Computed values

Task: estimate the LDA result for a sheet of GeP.
Answer: electron affinity 4.2 eV

Q: What does HSE give for a freestanding sheet of Bi2Sb2SeS3Te2?
A: The calculated smallest direct gap is 1.718 eV.

Task: estimate the GGA-PBEsol result for MoCrB8 (molybdenum chromium boride) (C2/m, #12) (pressurized to 6 GPa).
Answer: density of states within about 0.2 eV of the Fermi level 0.097 states/eV per atom

Q: What does GGA-PBE give for the Ga-Sn compound GaSn (R-3m, #166)?
A: The calculated band gap is 0.0 eV.

Q: What does PET-MAD-S 1.6+D3(BJ) (machine-learned potential) give for Y3Al5N8 (Cmm2)?
A: The volume is 11 Å³ per atom.

Task: estimate the TPSS result for rock-salt HfN (Fm-3m, #225).
Answer: volume 12 Å³ per atom
As measured, HfN (Fm-3m) has a volume of 11.53 Å³/atom (diffraction).

Q: What does PET-OMat-S (machine-learned potential) give for Y3GaAl2N6 (yttrium gallium aluminum nitride) (P3m1, #156)?
A: The bulk modulus is 126 GPa.

Task: estimate the GGA-PBE result for Ti2Hf2CN3 (Pmm2, #25).
Answer: density of states within about 0.2 eV of the Fermi level 0.373 states/eV per atom

Task: estimate the r²SCAN result for Sr2ZrTiO6 (Fm-3m) (-1% biaxial strain in the (111) plane).
Answer: energy relative to the unstrained cell 2.886 meV/atom and mean in-plane stress, positive in tension -3.335 GPa

Q: What does r2SCAN+D3(BJ) give for KO3Br (R3m, #160) (ε_[1-100] = +2.4%, uniaxial)?
A: The static dielectric constant is 7.
When unstrained KO3Br (R3m) is measured, the static permittivity is 7.3 (295 K, dielectric measurement at 2 MHz).

Q: What does HSE06@PBE give for GeSi2N4 (Pm, #6) (ε_[010] = +1.5%, uniaxial)?
A: The calculated band gap is 5.0 eV.

Q: What does r²SCAN give for a sheet of SrO?
A: The electron effective mass is 0.87 electron masses.

Task: estimate the PBE+D3(BJ) result for GeSiC2 (P-6m2, #187) (remark: without LO-TO splitting).
Answer: highest zone-center phonon 921 cm⁻¹

Q: What does SevenNet-0 (machine-learned potential) give for Pb2AlNbO6 (lead aluminum niobium oxide) (P4/mmm, #123)?
A: The shear modulus (Hill average) is 86.44 GPa, the Young's modulus (Hill average) is 221.5 GPa, the elastic constant C11 is 303.2 GPa, the elastic constant C12 is 107.1 GPa, the elastic constant C13 is 114.1 GPa and the elastic constant C33 is 246.9 GPa.

Q: What does GGA-PBE give for SnGe3Si2N8 (Pm, #6) (remark: doubtful)?
A: The hole mass (harmonic mean over directions) is 1.596 m_e.

Task: estimate the GGA-PBEsol result for Si2GeO6 (C222, #21) (remark: doubtful).
Answer: hole mass (harmonic mean over directions) 2.995 m_e

Q: What does r²SCAN give for KCoF3 (potassium cobalt fluoride) (P4/mmm, #123) (pressurized to 4.5 GPa) (remark: doubtful: the run may have ended in a false, metastable or unconverged electronic or spin state)?
A: The density of states within about 0.4 eV of the Fermi level is 0.678 states/eV per atom and the largest spin moment on one atom is 2.722 μB.
In experiments on KCoF3 (P4/mmm) at ambient pressure, the ordered moment is 3.33 μB (powder, for Co, neutron diffraction).

Q: What does GGA-PBEsol give for SeMoO6 (P6/mmm)?
A: The volume is 14 Å³ per atom.

Task: estimate the GGA-PBEsol result for CsNbO3 (cesium niobium oxide) (R3m, #160) (remark: doubtful: it includes the strain energy of another functional's geometry).
Answer: energy relative to the Amm2 structure 29.21 meV/atom

Q: What does GGA-PBEsol give for Y2TaNbO8 (yttrium tantalum niobium oxide) (C2, #5) (ε_[001] = -1.5%, uniaxial)?
A: The lattice constant a is 6.929 Å, the lattice constant b is 10.96 Å, the lattice constant c is 4.971 Å, the density is 6.679 g/cm³, the mean distance to the nearest neighbour is 1.954 Å and the shortest distance from O to its first shell of neighbours is 1.849 Å.

Task: estimate the r2SCAN+rVV10 result for NbS2 (P-3m1).
Answer: volume 20 Å³ per atom

Task: estimate the MACE-MPA-0 (machine-learned potential) result for Pt7Si4 (platinum silicide) (Imm2, #44) (pressurized to 4 GPa).
Answer: volume 15 Å³ per atom

Task: estimate the PET-MAD-S 1.6 (machine-learned potential) result for CuAu-ordered AlGaN2.
Answer: bulk modulus 198 GPa

Q: What does rigid-ion Morse (force field) give for Mg3Zn4O7 (R3m) (R3m order with 43% unlike pairs)?
A: The volume is 12 Å³ per atom.

Task: estimate the mBJ result for TiSi2O6 (C2) (at 7.5 GPa).
Answer: calculated band gap 5.3 eV

Q: What does GGA-PBE give for SnGeTi2O8 (Pmmm, #47) (ε_[001] = +1.6%, uniaxial)?
A: The electron effective mass is 0.47 electron masses.

Q: What does MACE-MPA-0 (machine-learned potential) give for TiMoS3 (P21/m)?
A: The formation energy is -1.1 eV per atom.

Task: estimate the LDA result for rock-salt TiC (pressurized to 4 GPa).
Answer: volume 10 Å³ per atom
As measured, TiC (Fm-3m) at ambient pressure has a volume of 10.13 Å³/atom (diffraction).

Task: estimate the rigid-ion Morse (force field) result for ZrTiO4 (zirconium titanium oxide) (P-4m2, #115) (pressurized to 8 GPa).
Answer: volume 11 Å³ per atom

Q: What does PET-OMat-S (machine-learned potential) give for Na2Mn3VO8 (R-3m) (at 8 GPa)?
A: The volume is 11 Å³ per atom.

Task: estimate the GGA-PBEsol result for CoPdNiSi6 (cobalt palladium nickel silicide) (P3m1, #156).
Answer: volume 14 Å³ per atom

Task: estimate the PET-MAD-S 1.6 (machine-learned potential) result for the Na-Pb compound NaPb (P4/mmm, #123) (remark: without LO-TO splitting).
Answer: highest zone-center phonon 171 cm⁻¹